Computed values

Calculations on V2MoS6 (P42/mnm) with DFT-PBEsol yield a density of states within about 0.4 eV of the Fermi level of 0.683 states/eV per atom.
With DFT-PBE, we obtain for Pb3Si3C4Ge2 (P3m1) (-1% uniaxial strain along [1-100]) a density of states within about 0.4 eV of the Fermi level of 0.178 states/eV per atom.
With PBE+D4, we obtain for Bi7AsSe4 (P3m1) (shear strain of +4.5% between the [1-100] and [0001] directions) a density of states within about 0.4 eV of the Fermi level of 0.374 states/eV per atom.
With DFT-PBE, we obtain for YZr2Ni3Al3 (Imm2) (biaxially strained by +2.4% in the (001) plane) a density of states within about 0.4 eV of the Fermi level of 0.639 states/eV per atom and a mean in-plane stress, positive in tension of 4.264 GPa.
Calculations on Nb2WMoSe8 (Pmm2) with r2SCAN+rVV10 yield a density of states within about 0.4 eV of the Fermi level of 0.439 states/eV per atom.
With DFT-PBEsol, we obtain for Hf2Ta3V2C7 (R3m) (-1.2% biaxial strain in the (0001) plane) a density of states within about 0.4 eV of the Fermi level of 0.345 states/eV per atom, an energy relative to the unstrained cell of 5.815 meV/atom and a mean in-plane stress, positive in tension of -7.191 GPa.
Calculations on AlB2As3 (P3m1) (biaxially strained by +0.8% in the (0001) plane) with DFT (LDA) yield a density of states within about 0.4 eV of the Fermi level of 0.207 states/eV per atom, an energy relative to the unstrained cell of 1.988 meV/atom and a mean in-plane stress, positive in tension of 2.369 GPa.
With TPSS, we obtain for V2STe2 (P-6m2) (spins alternating (0001) planes) a density of states within about 0.4 eV of the Fermi level of 0.568 states/eV per atom, a spin polarisation near the Fermi level of -22.50 % and a largest spin moment on one atom of 1.110 μB.
Calculations on MgAu2P (Cmcm) with DFT-PBEsol yield a density of states within about 0.4 eV of the Fermi level of 0.257 states/eV per atom, a shear modulus (Hill average) of 23.31 GPa, a Young's modulus (Hill average) of 63.55 GPa, a highest zone-centre vibration of the computed cell of 286.6 cm⁻¹, a Poisson's ratio (Hill average) of 0.363 and a longitudinal speed of sound in a polycrystal of 3.227 km/s.
With TPSS, we obtain for V2O3 (Pnma) a density of states within about 0.4 eV of the Fermi level of 0.537 states/eV per atom, a spin polarisation near the Fermi level of 65.36 % and a largest spin moment on one atom of 1.657 μB. As measured, V2O3 (C2/c) has an ordered moment of 1.2 μB (for V, neutron diffraction).
Calculations on β-Fe2PO5 (I41/amd) (uniaxial strain ∥ [001]: +0.8%) with DFT (r2SCAN) yield a density of states within about 0.4 eV of the Fermi level of 0.136 states/eV per atom, a largest spin moment on one atom of 3.899 μB, an energy relative to the unstrained cell of 0.293 meV/atom and a uniaxial stress, positive in tension of 1.270 GPa. In experiments on unstrained Fe2PO5 (Pnma), the ordered moment is 4.22 μB (for Fe, the larger of two iron sites, at 12.1 K).
Calculations on NbW3Se8 (Pmm2) with DFT (r2SCAN) yield a density of states within about 0.4 eV of the Fermi level of 0.263 states/eV per atom.